HSE06+D3 run on I1 O1 Sc1 (space group No. 12), (100)-plane biaxial strain: -3% finished: cell parameter a = 20.01 angstrom, lattice parameter b = 3.737 angstrom, cell length c = 6.981 angstrom, density = 4.792 g/cm^3, average nearest-neighbour interatomic distance = 2.380 angstrom, smallest first-neighbour distance of iodine = 2.880 angstrom [experimental value: I1 O1 Sc1 (C2/m): a = 19.333, b = 3.861, c = 7.224 Å (on the paper's own axes)]
HSE06+BSE run on Ga1 Lu1 O3 (space group No. 63) finished: BSE refractive index at 589 nm = 2.096
HSE06 run on Ca3 Ge1 O5 (space group No. 215) finished: formation energy from the elements = -2.64 eV per atom
PET-MAD-S 1.6 (machine-learned potential) run on InAlS3 (space group P63/mmc), -2% biaxial strain in the (10-10) plane finished: cell volume per atom = 20.3 Å³/atom
r2SCAN run on ordered Si0.5Ge0.5O2 (space group No. 65) (remark: doubtful: two programs disagree under PBEsol) finished: Poisson's ratio (Voigt–Reuss–Hill average) = 0.234, vL (polycrystal) = 9.920 km/s
LAK run on Na2Pt3O4 (space group Immm) finished: computed lowest direct bandgap = 0.776 eV
AM05 run on orthorhombic Cu2GeSe3 (space group Imm2) finished: density of electronic states g(E) within roughly 0.2 eV on either side of the Fermi level = 0.173 states/eV per atom
r2SCAN+SOC run on Mo5 Ti3 (space group No. 123), (110)-plane biaxial strain: +2.4% (remark: doubtful) finished: strain energy = 12.50 meV/atom
LDA run on Bi1 Sb3 Y4 (space group No. 65) finished: computed energy gap = 0.00 eV
evGW@r2SCAN run on Ag1 Cr1 Li1 O4 (space group No. 82), uniaxially strained by +1.2% along [001] finished: computed energy gap = 5.58 eV
PET-OMat-S (machine-learned potential) run on Al1 Ge1 Li1 O6 Si1 (space group No. 3), (010)-plane biaxial strain: +1% finished: cell volume per atom = 14.3 Å³/atom
LDA run on Mo2S2SeTe (space group P3m1), -2% biaxial strain in the (0001) plane finished: CBM effective mass = 0.52 m_0
PBEsol run on Pb3SnSe4 (space group Cmmm) finished: bulk modulus K = 54 GPa
r2SCAN run on Pd6AlSn (space group Amm2) finished: formation energy from the elements = -0.55 eV per atom
PET-MAD-S 1.6 (machine-learned potential) run on Ag3 Fr1 Rb2 Sb2 (space group No. 166) (remark: without LO-TO splitting) finished: maximum zone-center phonon frequency (no LO-TO splitting) = 194 cm-1
r2SCAN run on Al2 C1 Zn1 (space group No. 166) finished: formation energy from the elements = 0.07 eV per atom
rSCAN run on Bi1 Hf1 Mg2 O6 (space group No. 146), under biaxial strain of +2.4% in the (0001) plane, other dimensions fixed finished: computed energy gap = 0.00 eV
SCAN run on Mg2SnO4 (space group P-3m1) finished: hole conductivity effective mass (directional harmonic mean) = 1.188 m_0
r2SCAN run on NbVSe5 (space group P4/nmm) finished: density = 4.475 g/cm^3, average nearest-neighbour interatomic distance = 2.276 angstrom, cell parameter a = 8.638 angstrom, cell length c = 5.358 angstrom, average first-shell bond length around the Se site = 2.272 angstrom
revTPSS run on Ba1 Br1 La1 O2 (space group No. 107) finished: formation energy from the elements = -2.95 eV per atom
PET-OMat-S (machine-learned potential) run on Cr2 Mo1 N5 Nb2 (space group No. 1) finished: formation energy from the elements = -0.61 eV per atom
PBEsol run on La2 Na1 S1 Se3 Tl1 (space group No. 12), C2/m ordered phase, 50% dissimilar pairs finished: formation energy from the elements = -1.57 eV per atom
LAK run on Co1 Ge1 Ni1 Sc1 (space group No. 216), at p = 15 GPa finished: density of electronic states g(E) within roughly 0.2 eV on either side of the Fermi level = 0.871 states/eV per atom, ⟨vF⟩ = 2.770 10⁵ m/s
rSCAN run on Ag1 Au2 In1 (space group No. 139) finished: cell volume per atom = 18.5 Å³/atom
rev-vdW-DF2 run on Ge1 S1 Se1 Sn1 (space group No. 6) finished: hole conductivity effective mass (directional harmonic mean) = 0.282 m_0
r2SCAN run on CrS (space group P63/mmc) (remark: not the ground state) finished: density of electronic states g(E) within roughly 0.2 eV on either side of the Fermi level = 0.421 states/eV per atom, spin polarization near EF = 75.67 %, Hill shear modulus = 24.28 GPa, Young's modulus (Voigt–Reuss–Hill average) = 66.18 GPa, c11 = 116.0 GPa, c12 = 79.02 GPa
HSE06 run on Ir1 Ta7 (space group No. 229) finished: density of electronic states g(E) within roughly 0.2 eV on either side of the Fermi level = 0.718 states/eV per atom
r2SCAN+rVV10 run on Ir1 La1 Pt1 Si2 (space group No. 129) finished: density of electronic states g(E) within roughly 0.2 eV on either side of the Fermi level = 0.307 states/eV per atom
PBEsol run on Al1 Cr2 V3 (space group No. 123) finished: bulk modulus K = 197 GPa
PBEsol+DMFT run on Fe1 Lu2 O4 (space group No. 139), constrained to the La2FeO4 lattice finished: largest local d moment surviving at long times in the paramagnet = 3.660 μ_B, instantaneous d-shell moment (maximum over sites) = 3.713 μ_B
r2SCAN run on Mg2 Te3 Zn1 (space group No. 71) finished: density of electronic states g(E) within roughly 0.2 eV on either side of the Fermi level = 0.114 states/eV per atom
SG4 run on Ca8 Ir1 (space group No. 225) finished: vL (polycrystal) = 3.548 km/s, polycrystalline transverse sound velocity = 1.911 km/s, Debye temperature derived from elastic moduli = 189.1 K